First-principles data

* hcp Tc (space group P63/mmc): DFT-LDA mean atomic volume 13.8 Å^3/atom [expt.: volume = 14.30 Å³/atom (diffraction)]
* half-Heusler NiYSb: LAK lattice parameter a 6.424 angstrom [expt.: a = 6.312 Å (diffraction)]
* laurite (RuS2): PBE+D3 lattice parameter a 5.597 angstrom [expt.: a = 5.58 Å (pyrite)]
* Ba2CoWO6 (space group Fm-3m), on the r2SCAN structure: PBEsol+U (remark: on the structure from r²SCAN, of the electrons alone, at long wavelengths) optical index n 2.29, refractive index anisotropy (Δn) 0.000
* Cu3SbSe4 (space group I-42m): r2SCAN-L mean atomic volume 23.0 Å^3/atom [expt.: volume = 22.59 Å³/atom (diffraction)]
* α-Dy2S3, r2SCAN-optimized structure: LC-ωPBE (remark: 4f levels left out) calculated smallest direct gap 6.14 eV [expt.: band gap = 1.77 eV (orthorhombic)]
* B1 NaI: DFT (PBE) lattice parameter a 6.533 angstrom [expt.: a = 6.47 Å (fcc, 298 K)]
* Ag2GeS3 (space group Cmc2_1, No. 36): B3LYP calculated band gap 1.80 eV [expt.: band gap = 1.98 eV (optical absorption edge)]
* zinc-blende BN: r2SCANh (remark: of the electrons alone, at long wavelengths) optical index n 2.09, refractive index anisotropy (Δn) 0.000 [expt.: refractive index = 2.1 (300 K, infrared); BN (hexagonal layered (hBN), P63/mmc): size of the birefringence = 0.9 (single crystal, at 250 nm, optically negative, imaging spectroscopic ellipsometry)]
* Ni2Si (nickel silicide) (space group Pnma, No. 62): revPBE lattice parameter a 5.055 angstrom, b-axis lattice constant 3.751 angstrom, unit cell dimension c 7.109 angstrom [expt.: a = 4.992 Å (orthorhombic Pnma, Pnma setting, diffraction, on the paper's own axes)]
* YNiC2 (yttrium nickel carbide) (space group Amm2, No. 38): r2SCAN+rVV10 mean atomic volume 12.0 Å^3/atom
* chalcopyrite ZnGeP2 (space group I-42d, No. 122): DFT (PBEsol) optical permittivity ε_opt 12.3 [expt.: electronic permittivity = 10.07 (chalcopyrite)]
* rock-salt CsH (space group Fm-3m, No. 225): RPBE mean atomic volume 36.9 Å^3/atom [expt.: volume = 32.40 Å³/atom (diffraction)]
* rock-salt SrS: vdW-DF2 zone-centre transverse optical phonon frequency 173 cm-1 [expt.: zone-centre TO phonon = 185 cm⁻¹]
* InO3H3 (space group R-3, No. 148), r2SCAN-optimized structure: B3LYP calculated smallest direct gap 5.02 eV [expt.: InO3H3 (Im-3): band gap = 5.17 eV]
* monteponite (CdO): vdW-DF2 lattice parameter a 4.867 angstrom [expt.: a = 4.694 Å (NaCl structure, 298 K)]
* ureyite (CrNaSi2O6): HSE06+D3 net spin moment 0.30 μB per atom
* CaWO4 (space group I41/a): r2SCAN0 mean atomic volume 12.8 Å^3/atom [expt.: volume = 13.03 Å³/atom (diffraction)]
* PbTaSe2 (lead tantalum selenide) (space group P-6m2, No. 187): r2SCAN0 net spin moment 0.05 μB per atom
* willemite-type Zn2GeO4: r2SCANh calculated band gap 3.73 eV [expt.: band gap = 4.9 eV (300 K)]
* L12 Ni3Si: optB88-vdW B0 210 GPa
* chalcopyrite FeAgSe2: AM05 E_f -0.09 eV atom⁻¹
* L12 IrMn3: B3LYP net spin moment 1.02 μB per atom
* Rh (space group Fm-3m, No. 225): optB88-vdW B0 259 GPa [expt.: bulk modulus = 276 GPa (fcc)]